SnGeSTe (R3m, #160) / PET-OMat-S (machine-learned potential) / bulk elastic modulus 30 GPa
TaNbSe8 (P422, #89) / PBE / bulk elastic modulus 48 GPa
Ga5P4As (I-4m2, #119) / GFN1-xTB (tight binding) / bulk elastic modulus 67 GPa
ZrSi5C4Ge2 (R3, #146) / MACE-MPA-0 (machine-learned potential) / bulk elastic modulus 117 GPa
Sc2GaN3 (Immm, #71) / PBEsol / bulk elastic modulus 213 GPa
K5Sr2As3 (I4/mmm, #139) / MACE-MPA-0 (machine-learned potential) / bulk elastic modulus 18 GPa
AgScF4 (R-3m, #166) / PBE / bulk elastic modulus 83 GPa
SnO2 (Pbca) / MACE-MPA-0 (machine-learned potential) / bulk elastic modulus 152 GPa; vs lab value: SnO2 (P42/mnm): bulk modulus 203 GPa (polycrystal, ultrasonic)
RuCoGa2 (Fm-3m, #225) / LDA / bulk elastic modulus 219 GPa
1T-TaSe2 / r2SCAN+rVV10 / bulk elastic modulus 43 GPa; vs lab value: TaSe2 (phase not stated): bulk modulus 44 GPa
zincblende GaAs / PBE / bulk elastic modulus 61 GPa; vs lab value: bulk modulus 74.8 GPa (zincblende)
Ni2Ag2CdGe (P-6m2, #187) / PET-OMat-S (machine-learned potential) / bulk elastic modulus 112 GPa
CdPd2 (Fd-3m) / PET-MAD-S 1.6 (machine-learned potential) / bulk elastic modulus 121 GPa
hexagonal close-packed Pd / PBEsol / bulk elastic modulus 203 GPa; vs lab value: Pd (Fm-3m): bulk modulus 180.8 GPa (300 K)
Al4P2AsSb (R3m) / GFN1-xTB (tight binding) / bulk elastic modulus 70 GPa
HfZrNbN3 (I4mm) / PET-MAD-S 1.6 (machine-learned potential) / bulk elastic modulus 225 GPa
PbTiO3 (Pm-3m, #221), in the BaTiO3 lattice / PBE / bulk elastic modulus 141 GPa; vs lab value: unstrained PbTiO3 (tetragonal perovskite, P4mm): bulk modulus 88 GPa (single crystal, Brillouin light scattering)
WMo3Te8 (P-6m2, #187) / optB88-vdW / bulk elastic modulus 37 GPa
face-centered cubic Rh / PBE / bulk elastic modulus 259 GPa; vs lab value: bulk modulus 270.4 GPa (298 K, isothermal)
PdCoGeSi (Pmn2_1, #31) / PET-OMat-S (machine-learned potential) / bulk elastic modulus 154 GPa
MgCdZnTe3 (P3m1, #156) / SevenNet-l3i5 (machine-learned potential) / bulk elastic modulus 36 GPa
Na2CoHfO4 (C2/m, #12) / PET-OMat-S (machine-learned potential) / bulk elastic modulus 101 GPa
diamond-cubic Ge (Fd-3m) / LDA / bulk elastic modulus 72 GPa; vs lab value: bulk modulus 77.8 GPa (single crystal, 298 K, from single-crystal stiffnesses)
SrCdF4 (P4/nmm, #129) / PET-MAD-S 1.6 (machine-learned potential) / bulk elastic modulus 90 GPa
CsBr (P6_3/mmc, #194) / WC / bulk elastic modulus 11 GPa; vs lab value: CsBr (CsCl structure, Pm-3m): bulk modulus 15.9 GPa (298 K, adiabatic)
ZrNbSi2 (Pmmm) / PET-OMAD-S (machine-learned potential) / bulk elastic modulus 150 GPa
MgCd2Zn5Te8 (P3m1, #156) / SevenNet-0 (machine-learned potential) / bulk elastic modulus 40 GPa
In2GaSb2P (Imm2, #44) / MACE-MPA-0 (machine-learned potential) / bulk elastic modulus 49 GPa
MgY (P-6m2) / RPBE / bulk elastic modulus 32 GPa; vs lab value: MgY (Pm-3m): bulk modulus 42 GPa (Voigt average from measured stiffnesses)
Hf2NbCN2 (Immm, #71) / PET-MAD-S 1.6 (machine-learned potential) / bulk elastic modulus 223 GPa
ScInGa2O6 (R3, #146) / MACE-MPA-0+D3(BJ) (machine-learned potential) / bulk elastic modulus 169 GPa
CaZnO2 (R3m, #160) / SevenNet-l3i5 (machine-learned potential) / bulk elastic modulus 89 GPa